formula	symmetry	system	method	remark	net magnetization [μ_B/atom]	lab value
TiBiFe2O6	R3	-2.4% uniaxial strain along [0001]	PBE	-	0.00	-
scandium vanadium niobium oxide (ScVNb$_2$O$_8$)	C222	-	r2SCAN	-	0.16	-
MnFeNi$_6$ intermetallic	P4/mmm	+1.6% biaxial strain in the (001) plane	PBE	-	1.24	-
calcium iron tantalum oxide (Ca$_3$FeTa$_2$O$_9$)	C2	-	PBE+U	-	0.27	-
GeMn$_4$S$_8$	F$\bar{4}$3m	-	r2SCAN	-	0.98	-
strontium cobalt manganese oxide (SrCoMn$_2$O$_6$)	C2/m	-	PBE+U	-	0.70	-
manganese bromide (MnBr$_2$)	P$\bar{3}$m1	-	LDA	not the ground state	1.67	-
Li2DyIn	Fm-3m	-	LDA	-	1.19	-
Fe$_3$O$_6$S	R3	-	PBEsol	-	0.40	-
manganese chromium phosphide (MnCrP$_2$)	P$\bar{3}$m1	-	PBE	-	0.33	-
Gd$_5$Co$_2$In$_4$ intermetallic	Pbam	-	PBE+U	-	3.29	-
rutile O$_2$V	-	-	PBEsol	-	0.33	-
fcc Co	-	spins alternating (111) planes	PBEsol	-	0.00	Co (close-packed cubic, Fm-3m): saturation moment per atom = 1.7 μB
nickel titanium oxide (NiTiO$_3$)	R3c	-2% biaxial strain in the (0001) plane	PBE	-	0.00	unstrained NiTiO3 (R-3): saturation moment per atom = 0.446 μB (in a saturating field, 1.5 K, pulsed-field magnetisation)
Ti2CrMnO6	P1	-	r2SCAN	-	0.10	-
Co5Ge2Si3	P4/mmm	+1% biaxial strain in the (001) plane	PW91	-	0.31	-
FeO$_3$Sb	R3c	-0.5% biaxial strain in the (0001) plane	LDA+U	-	0.00	-
L10 FePd	P4/mmm	-	PBEsol	-	1.61	Fe0.5Pd0.5 (alloy, Fm-3m): saturation moment per atom = 1.604 μB
copper manganese aluminum oxide (Cu$_2$MnAlO$_5$)	P6$_3$/mmc	-	r2SCAN	-	0.59	-
manganese vanadium oxide (MnVO$_4$)	Cmmm	+2% biaxial strain in the (001) plane	LDA	-	0.51	-
CuVSeTe	Pmm2	-	PBE	-	0.00	-
PtCo$_5$Pd$_2$ intermetallic	P3m1	-	r2SCAN	-	1.24	-
chromium vanadium oxide (CrVO$_3$)	R32	-1% biaxial strain in the (0001) plane	PBE	-	0.00	-
barium iron niobium oxide (Ba$_2$FeNbO$_6$)	P4/mmm	-3% biaxial strain in the (001) plane	PBE	-	0.38	-